Computed values

crystal & space group & case & experiment & method & remark & result \\
\hline
hexagonal diamond elemental silicon & - & (0001) in-plane biaxial strain of +3.6%, no out-of-plane cell relaxation & - & DFT-LDA & - & elastic strain energy 36.24 meV per atom; average in-plane stress (σ$_{xx}$ + σ$_{yy}$)/2 (tensile > 0) 7.586 GPa \\
CdInGaS4 & P222 & - & - & GGA-PBEsol & - & arithmetic mean of the Voigt and Reuss shear moduli 19.71 GPa; modulus of elasticity (Hill average) 51.18 GPa; Voigt-Reuss-Hill Poisson ratio ν$_{VRH}$ 0.298; isotropic aggregate V$_P$ 4.010 km s⁻¹; polycrystalline transverse sound velocity 2.151 km s⁻¹ \\
ZnCuMg$_2$O$_4$ & P4mm, #99 & - & - & SevenNet-l3i5 (machine-learned potential) & - & bulk modulus K 161 GPa \\
Zr$_2$PbBaO$_6$ & I-42m, #121 & - & - & MACE-MPA-0 (machine-learned potential) & - & lowest optical phonon frequency at Γ (imaginary shown as negative) -67.79 cm-1 \\
wurtzite germanium carbide & - & at 1.5 gigapascals & - & WC & - & V/N 12.0 Å³/atom \\
ReO3-type tungstic oxide & - & -2% uniaxial strain parallel to [001] & - & GGA-PBE & - & lowest optical phonon frequency at Γ (imaginary shown as negative) -328.2 cm-1 \\
NbTaK$_2$O$_6$ & Fm-3m, #225 & - & - & GGA-PBE & doubtful: it includes the strain energy of another functional's geometry & ΔE relative to P4mm 3.08 meV per atom \\
europium titanium oxide & I4/mcm, #140 & ε$_{biax}$ = +2.4% in the (001) plane & unstrained EuTiO3 (perovskite, slightly tetragonal at low temperature, I4/mcm): saturation moment per atom 1.346 μB (powder, SQUID magnetometry) & HSEsol & - & net magnetic moment μ 1.40 Bohr magnetons per atom \\